Calculated properties

Q: What does DFT-PBEsol give for the (10-10) surface of wurtzite CuCl (P63mc) (6.4 Å film)?
A: The electron affinity is 3.74 eV.

Task: estimate the DFT-PBEsol result for AlAs(110) (film 10.0 angstroms in thickness).
Answer: electron affinity 4.67 eV
As measured, AlAs (F-43m) has an electron affinity of 3.5 eV (approximate value).

Q: What does DFT (LDA) give for GaN(10-10) (film 5.5 angstroms in thickness)?
A: The electron affinity is 3.96 eV.
Experimentally, it has an electron affinity of 4.06 eV ((10-10) face, scanning tunnelling spectroscopy in vacuum).

Q: What does DFT-PBEsol give for Al2Se3(010) (#9) (film 13.4 angstroms in thickness)?
A: The electron affinity is 4.15 eV.

Task: estimate the DFT (LDA) result for a (100) film of PdPtS2 (about 9 Å thick ({101} on the underlying tetragonal axes)).
Answer: electron affinity 5.59 eV

Q: What does PBE+D3(BJ) give for a (110)-oriented film of InSb (≈12 Å thick, Sb → Bi substitution at the outermost Sb sites)?
A: The electron affinity is 3.38 eV.

Task: estimate the LAK result for CuPt-type GaInP2(11-20) (film 8.0 angstroms in thickness).
Answer: electron affinity 3.87 eV

Q: What does DFT (r2SCAN) give for CaBrCl(110) (#10) (film 10.6 angstroms in thickness)?
A: The electron affinity is 1.99 eV.

Task: estimate the rev-vdW-DF2 result for an ultrathin sheet of SnGeSe2 (#11) (2 ML).
Answer: electron affinity 4.22 eV

Task: estimate the optB88-vdW result for the (11-20) surface of CdZnSeTe (R3m) (4.3 Å film).
Answer: electron affinity 3.63 eV

Task: estimate the DFT-PBE result for corundum-type In2O3(10-11) (#167) (film 6.9 angstroms in thickness).
Answer: electron affinity 6.21 eV
In experiments on In2O3 (Ia-3), the electron affinity is 4.3 eV.

Task: estimate the DFT-PBEsol result for the (11-20) surface of MgZnTe2 (P3m1) (8.8 Å film).
Answer: electron affinity 3.38 eV

Task: estimate the DFT-PBEsol result for TaScBa2S6(11-20) (#148) (film 14.1 angstroms in thickness).
Answer: electron affinity 4.97 eV

Q: What does DFT-PBE give for a (111)-oriented film of Mg2Ge (≈11 Å thick, Mg → Be substitution at the outermost Mg sites)?
A: The electron affinity is 4.53 eV.

Task: estimate the DFT-PBE result for InScO3(100) (#12) (film 17.3 angstroms in thickness).
Answer: electron affinity 4.29 eV

Q: What does DFT-PBE give for TaLaBa2O6(010) (#12) (film 12.1 angstroms in thickness)?
A: The electron affinity is 1.75 eV.

Task: estimate the RPBE result for SnZrSe4(110) (#74) (film 8.2 angstroms in thickness).
Answer: electron affinity 5.28 eV

Q: What does DFT (r2SCAN) give for the point defect As_S in a sheet of WCu2S4 (As doping level: 12.5%) (remark: doubtful)?
A: The electron affinity is 5.37 eV.

Q: What does optB88-vdW give for orthorhombic CaCl2(001) (#58) (film 6.2 angstroms in thickness)?
A: The electron affinity is 1.64 eV.

Q: What does HSE06@PBE give for a (10-10)-oriented film of GaAl5N6 (~9 Å thick ({11-20} of the parent hexagonal lattice), outermost Al replaced by In)?
A: The electron affinity is 3.79 eV.

Task: estimate the PBE+D3(BJ) result for an ultrathin sheet of GaInSSe (#156) (2 ML) (remark: doubtful).
Answer: electron affinity 4.16 eV

Task: estimate the DFT (LDA) result for the (111) surface of cubic Ag2O (Pn-3m) (5.4 Å film).
Answer: electron affinity 5.01 eV

Task: estimate the HSE06@PBE result for Ga3In2As5(100) (#5) (film 18.5 angstroms in thickness).
Answer: electron affinity 3.66 eV

Task: estimate the PBE0@PBE result for the (001) surface of LaNbO4 (I41/a) (5.7 Å film).
Answer: electron affinity 1.36 eV

Task: estimate the DFT-PBEsol result for the (11-20) surface of LaYO3 (P3m1) (3.8 Å film).
Answer: electron affinity 1.51 eV

Task: estimate the RPBE result for GeSiO4(001) (#4) (film 7.0 angstroms in thickness).
Answer: electron affinity 5.06 eV

Task: estimate the PBE0@PBE result for Cs2GeF6(110) (#225) (film 9.7 angstroms in thickness).
Answer: electron affinity 1.45 eV

Q: What does DFT (r2SCAN) give for Mg5Se2Te3(100) (#12) (film 4.6 angstroms in thickness)?
A: The electron affinity is 3.56 eV.

Task: estimate the DFT (r2SCAN) result for rock salt KF(001) (film 10.8 angstroms in thickness).
Answer: electron affinity 0.40 eV

Task: estimate the PBE+D3(BJ) result for a sheet of WS2 (P63/mmc) (3 layers).
Answer: electron affinity 3.97 eV
As measured, WS2 (R3m) has an electron affinity of 3.62 eV (film, 1 layer, inverse photoemission with UPS).

Task: estimate the DFT (LDA) result for the (001) surface of scheelite-type NaO4I (I41/a) (8.5 Å film).
Answer: electron affinity 6.43 eV

Q: What does DFT (r2SCAN) give for the (11-20) surface of SbPbAsO6 (P312) (10.4 Å film)?
A: The electron affinity is 4.36 eV.